r²SCAN run on HgCu2SiO4 (#31), uniaxial strain ∥ [010]: -0.75% finished: lattice constant a = 6.508 Å, lattice constant b = 5.135 Å, lattice constant c = 5.727 Å, density = 7.283 g/cm³, mean distance to the nearest neighbour = 1.805 Å, shortest distance from Cu to its first shell of neighbours = 1.966 Å
r²SCAN run on Bi2In2Au5Co (#156), P = 1 GPa finished: lattice constant a = 4.477 Å, lattice constant c = 12.45 Å, density = 12.99 g/cm³, mean distance to the nearest neighbour = 2.744 Å, shortest distance from Au to its first shell of neighbours = 2.729 Å, longest distance from Au to its first shell of neighbours = 3.505 Å
r²SCAN+D3(BJ) run on Pt2NbS4Se2 (#12), P = 6 GPa finished: lattice constant a = 17.84 Å, lattice constant b = 3.519 Å, lattice constant c = 5.233 Å, density = 7.780 g/cm³, mean distance to the nearest neighbour = 2.412 Å, shortest distance from Pt to its first shell of neighbours = 2.359 Å
r²SCAN run on AlGaIn6N8 (#156) finished: lattice constant a = 6.885 Å, lattice constant c = 5.577 Å, density = 6.510 g/cm³, mean distance to the nearest neighbour = 2.008 Å, shortest distance from N to its first shell of neighbours = 1.883 Å, longest distance from N to its first shell of neighbours = 2.181 Å
r²SCAN run on Hg2Cd2MgS5 (#160), P = 6 GPa finished: lattice constant a = 4.034 Å, lattice constant c = 49.23 Å, density = 5.820 g/cm³, mean distance to the nearest neighbour = 2.453 Å, shortest distance from Mg to its first shell of neighbours = 2.376 Å, longest distance from Mg to its first shell of neighbours = 2.409 Å
r²SCAN run on PtRu2W (#38), (001) biaxial strain, ε = -3% finished: lattice constant a = 3.727 Å, lattice constant b = 7.553 Å, lattice constant c = 8.045 Å, density = 17.04 g/cm³, mean distance to the nearest neighbour = 2.613 Å, shortest distance from W to its first shell of neighbours = 2.573 Å
r²SCAN run on ScBaTe2F (#123) finished: lattice constant a = 5.814 Å, lattice constant c = 4.214 Å, density = 5.322 g/cm³, mean distance to the nearest neighbour = 2.724 Å
r²SCAN run on BiTeSe3 (#11), P = 1.5 GPa finished: lattice constant a = 6.794 Å, lattice constant b = 4.337 Å, lattice constant c = 10.46 Å, density = 6.264 g/cm³, mean distance to the nearest neighbour = 2.724 Å, shortest distance from Se to its first shell of neighbours = 2.475 Å
HSE06+D3 run on P2TeS8 (#12) finished: lattice constant a = 9.470 Å, lattice constant b = 11.14 Å, lattice constant c = 6.018 Å, density = 2.458 g/cm³, mean distance to the nearest neighbour = 2.088 Å, β of the conventional cell = 108.4 °
r²SCAN run on NbTaN2 (#164) finished: lattice constant a = 2.917 Å, lattice constant c = 17.62 Å, density = 11.58 g/cm³, mean distance to the nearest neighbour = 2.225 Å
r²SCAN+D3(BJ) run on carbon bisulfide (#136), P = 0.5 GPa finished: lattice constant a = 5.116 Å, lattice constant c = 5.740 Å, density = 1.683 g/cm³, mean distance to the nearest neighbour = 1.550 Å, mean distance from the S site to its first shell of neighbours = 1.550 Å [measured: CS2 (phase not stated) at ambient pressure: density 1.5539 g/cm³ (157.5 K)]
r²SCAN run on Bi2AgF8 (#12), P = 10 GPa finished: lattice constant a = 13.63 Å, lattice constant b = 3.673 Å, lattice constant c = 5.602 Å, density = 8.575 g/cm³, mean distance to the nearest neighbour = 2.270 Å, shortest distance from F to its first shell of neighbours = 2.208 Å
HSE06+D3 run on selenious anhydride (#26), (100) biaxial strain, ε = -0.75% finished: lattice constant a = 5.074 Å, lattice constant b = 4.469 Å, lattice constant c = 7.744 Å, density = 4.199 g/cm³, mean distance to the nearest neighbour = 1.676 Å, longest distance from O to its first shell of neighbours = 1.791 Å [measured: unstrained SeO2 (selenolite, tetragonal, P42/mbc): density 4.161 g/cm³ (299 K, X-ray diffraction)]
HSE06+D3 run on La4HF3Cl8 (Imm2) finished: lattice constant a = 4.125 Å, lattice constant b = 26.19 Å, lattice constant c = 7.169 Å, density = 3.846 g/cm³, mean distance to the nearest neighbour = 2.659 Å, shortest distance from H to its first shell of neighbours = 2.329 Å
r²SCAN run on orthorhombic LaInO3 (Pnma) finished: lattice constant a = 5.957 Å, lattice constant b = 8.257 Å, lattice constant c = 5.736 Å, density = 7.103 g/cm³, mean distance to the nearest neighbour = 2.212 Å, shortest distance from La to its first shell of neighbours = 2.377 Å [measured: a = 5.933, b = 8.22, c = 5.712 Å (powder XRD, on the paper's own axes)]
r²SCAN run on Rb3CsP2Cl10 (#25) finished: lattice constant a = 7.454 Å, lattice constant b = 7.499 Å, lattice constant c = 8.983 Å, density = 2.664 g/cm³, mean distance to the nearest neighbour = 2.603 Å
r²SCAN run on hexagonal tungsten silicide, uniaxial strain ∥ [0001]: +1% finished: lattice constant a = 4.569 Å, lattice constant c = 6.678 Å, density = 9.903 g/cm³, mean distance to the nearest neighbour = 2.581 Å, shortest distance from W to its first shell of neighbours = 2.593 Å, longest distance from W to its first shell of neighbours = 2.662 Å [measured: unstrained WSi2 (CrSi2 type (C40), P6222): density 10.12 g/cm³ (X-ray density); unstrained WSi2 (hexagonal, P6222): a = 4.614, c = 6.414 Å]
r²SCAN+D3(BJ) run on ReNbZr2S8 (#44) finished: lattice constant a = 3.374 Å, lattice constant b = 24.62 Å, lattice constant c = 5.852 Å, density = 4.905 g/cm³, mean distance to the nearest neighbour = 2.463 Å, shortest distance from Nb to its first shell of neighbours = 2.495 Å
r²SCAN+rVV10 run on Sn4Se3SC4N4F4 (#6), (001) biaxial strain, ε = +0.75% finished: lattice constant a = 7.739 Å, lattice constant b = 4.334 Å, lattice constant c = 12.05 Å, density = 3.797 g/cm³, mean distance to the nearest neighbour = 1.706 Å, shortest distance from F to its first shell of neighbours = 2.202 Å
r²SCAN run on strontium pyroniobate (#36), (001) biaxial strain, ε = -1.5% finished: lattice constant a = 3.905 Å, lattice constant b = 26.50 Å, lattice constant c = 5.823 Å, density = 5.214 g/cm³, mean distance to the nearest neighbour = 2.003 Å, shortest distance from O to its first shell of neighbours = 1.812 Å [measured: Sr2Nb2O7 (Cmc21): a = 3.933, b = 26.726, c = 5.683 Å (on the paper's own axes); unstrained Sr2Nb2O7 (Cmc21): density 5.206 g/cm³ (from XRD lattice parameters)]
HSE06 run on FeRuSrO6 (#163), (0001) biaxial strain, ε = -3% finished: lattice constant a = 4.844 Å, lattice constant c = 11.17 Å, density = 4.982 g/cm³, mean distance to the nearest neighbour = 1.907 Å, shortest distance from Ru to its first shell of neighbours = 1.913 Å, longest distance from Ru to its first shell of neighbours = 1.913 Å
r²SCAN run on MoFe2B4 (Immm), +1% biaxial strain in the (001) plane finished: lattice constant a = 3.033 Å, lattice constant b = 3.074 Å, lattice constant c = 12.61 Å, density = 7.086 g/cm³, mean distance to the nearest neighbour = 1.955 Å, shortest distance from Mo to its first shell of neighbours = 2.345 Å [measured: MoFe2B4 (Immm): a = 2.984, b = 3.128, c = 12.7 Å (diffraction, on the paper's own axes)]
GGA-PBEsol run on Y3Te2S2 (#12) finished: lattice constant a = 14.71 Å, lattice constant b = 4.130 Å, lattice constant c = 6.985 Å, density = 4.867 g/cm³, mean distance to the nearest neighbour = 2.787 Å, β of the conventional cell = 109.5 °
r²SCAN+D3(BJ) run on Pt2Ta2HfS10 (#12) finished: lattice constant a = 13.05 Å, lattice constant b = 3.479 Å, lattice constant c = 13.26 Å, density = 6.915 g/cm³, mean distance to the nearest neighbour = 2.411 Å, β of the conventional cell = 93.20 °
r²SCAN run on ZrAl4GeO10 (#38) finished: lattice constant a = 9.906 Å, lattice constant b = 3.588 Å, lattice constant c = 9.447 Å, density = 4.270 g/cm³, mean distance to the nearest neighbour = 1.853 Å
GGA-PBEsol run on Co2Mn13 (#12), P = 2.5 GPa (remark: doubtful) finished: lattice constant a = 10.39 Å, lattice constant b = 3.446 Å, lattice constant c = 8.840 Å, density = 8.905 g/cm³, mean distance to the nearest neighbour = 2.406 Å, shortest distance from Co to its first shell of neighbours = 2.412 Å
r²SCAN run on In2NiCu3Au2 (#38) finished: lattice constant a = 4.436 Å, lattice constant b = 5.594 Å, lattice constant c = 9.842 Å, density = 11.87 g/cm³, mean distance to the nearest neighbour = 2.663 Å
GGA-PBEsol run on VAg3Se4 (#215) finished: lattice constant a = 6.040 Å, density = 5.204 g/cm³, mean distance to the nearest neighbour = 2.446 Å
GGA-PBEsol run on IrCo4Ni (P3m1) finished: lattice constant a = 2.554 Å, lattice constant c = 11.98 Å, density = 11.94 g/cm³, mean distance to the nearest neighbour = 2.451 Å
HSE06 run on MgBi4O8 (P-1) finished: lattice constant a = 6.270 Å, lattice constant b = 6.250 Å, lattice constant c = 6.470 Å, density = 8.284 g/cm³, mean distance to the nearest neighbour = 2.137 Å
GGA-PBEsol run on Mg4BaGeSi2 (#123) finished: lattice constant a = 4.590 Å, lattice constant c = 8.553 Å, density = 3.348 g/cm³, mean distance to the nearest neighbour = 2.754 Å
GGA-PBEsol run on Li2PbGeSe4 (I-42m) finished: lattice constant a = 6.871 Å, lattice constant c = 7.870 Å, density = 5.449 g/cm³, mean distance to the nearest neighbour = 2.518 Å